## Ti-Cr compound Ti₄Cr [I4/m]
PBEsol results
volume: 15 Å³ per atom

## ScTlSnBr6 [P312], +1.5% uniaxial strain along [1-100]
r2SCAN+rVV10 results
volume: 35 Å³ per atom

## Pd-Au-Cu-Sn compound PdAuCuSn [P-1]
r2SCAN results
volume: 16 Å³ per atom

## Ti-Mo-Ni-Au compound TiMoNiAu [P4mm]
SevenNet-l3i5 (machine-learned potential) results
volume: 15 Å³ per atom

## Y-Zn-Cu compound Y₃ZnCu₂ [P4/mmm]
PET-MAD-S 1.6 (machine-learned potential) results
volume: 21 Å³ per atom

## Cs₂GeF₂Cl₄ [I4/mmm], at 3 GPa
r2SCAN results
volume: 24 Å³ per atom

## Fe2P-type Pd₂Ge, -3% biaxial strain in the (0001) plane
PBEsol results
volume: 15 Å³ per atom

## Ag₂AuTlTiS₄ [P-42m]
PBEsol results
volume: 24 Å³ per atom

## magnesium silver tin telluride (MgAg₂SnTe₄) [I-4], -2.4% uniaxial strain along [100]
MACE-MPA-0 (machine-learned potential) results
volume: 34 Å³ per atom

## In4NAs3 [Amm2], -0.75% biaxial strain in the (001) plane
HSE06 results
volume: 25 Å³ per atom

## sodium aluminum molybdate [P-3m1]
HSE06 results
volume: 14 Å³ per atom
measured: NaAlMo2O8 (C2/c): volume = 14.07 Å³/atom (diffraction)

## orthorhombic magnesium germanium nitride [Pna2₁]
PBEsol results
volume: 12 Å³ per atom

## IrPd [P4/mmm]
r2SCAN results
volume: 14 Å³ per atom

## Ca-Ag-Y compound Ca₂AgY [P4mm]
PBEsol results
volume: 31 Å³ per atom

## Ni-Ru compound NiRu₃ [C2/m]
HSE12s results
volume: 13 Å³ per atom

## mercury tin chloride (HgSnCl₆) [R-3]
r2SCAN results
volume: 26 Å³ per atom